Simulation summary

Ga7P3As4 (R3m); MACE-MPA-0 (machine-learned potential); bulk modulus 73 GPa
Zr₃Co₂NiSi₃ (P3m1, #156); MACE-MPA-0 (machine-learned potential); bulk modulus 134 GPa
RbKHgSb (P6̄m2, #187); SevenNet-l3i5 (machine-learned potential); bulk modulus 15 GPa
In3ScO6 (R-3), on the lattice of Y3ScO6; PBEsol; bulk modulus 110 GPa
Zr₄InGaC₂ (R3̄m, #166); PBEsol; bulk modulus 131 GPa
HfV₂N₂ (Immm, #71); HSE06; bulk modulus 253 GPa
Fe3Co3Pt2 (P4mm); MACE-MPA-0 (machine-learned potential); bulk modulus 199 GPa
Pd₂PtC₂ (C2, #5); PET-OMat-S (machine-learned potential); bulk modulus 177 GPa
Nb₃CAs (Cmcm, #63); PET-OMAD-S (machine-learned potential); bulk modulus 186 GPa
TaTiW₂ (Pm3̄m, #221); EAM (force field); bulk modulus 217 GPa
MgInCoCl6 (P312); MACE-MPA-0 (machine-learned potential); bulk modulus 18 GPa
Cu8Ga (I4/mmm); PET-OMat-S (machine-learned potential); bulk modulus 134 GPa
Bi₂Se₃ (P3̄m1, #164); r2SCAN+D3(BJ); bulk modulus 33 GPa [experimental value: Bi2Se3 (rhombohedral tetradymite, R-3m): bulk modulus = 53 GPa (300 K, high-pressure powder XRD)]
ordered ScSi₁.₅Ge₀.₅ (Pm, #6); PET-OMat-S (machine-learned potential); bulk modulus 86 GPa
ZnTaNi₂ (P4/mmm, #123); PBEsol; bulk modulus 195 GPa
Sc₄CGa₂ (I4/mmm, #139), lattice fixed to that of Y₄CGa₂; r²SCAN; bulk modulus 12 GPa
Cu3Bi (I4/mmm), on the lattice of Ni3Bi; PBEsol; bulk modulus 206 GPa
AgAu₃In (P1̄, #2); PET-OMat-S (machine-learned potential); bulk modulus 87 GPa
CsLiZnTe₂ (I4̄m2, #119); PBEsol; bulk modulus 23 GPa
CaLaAgSSe2 (Cmcm); r²SCAN; bulk modulus 50 GPa
Ba4Hf3SnO12 (P4/mmm); SevenNet-l3i5 (machine-learned potential); bulk modulus 153 GPa
Cu2AlGaO4 (R-3m); PBEsol; bulk modulus 175 GPa
RbTlZn2As2 (P-3m1); PBEsol; bulk modulus 38 GPa
Ti₃WAl₂ (P4/mmm, #123); PET-OMat-S (machine-learned potential); bulk modulus 127 GPa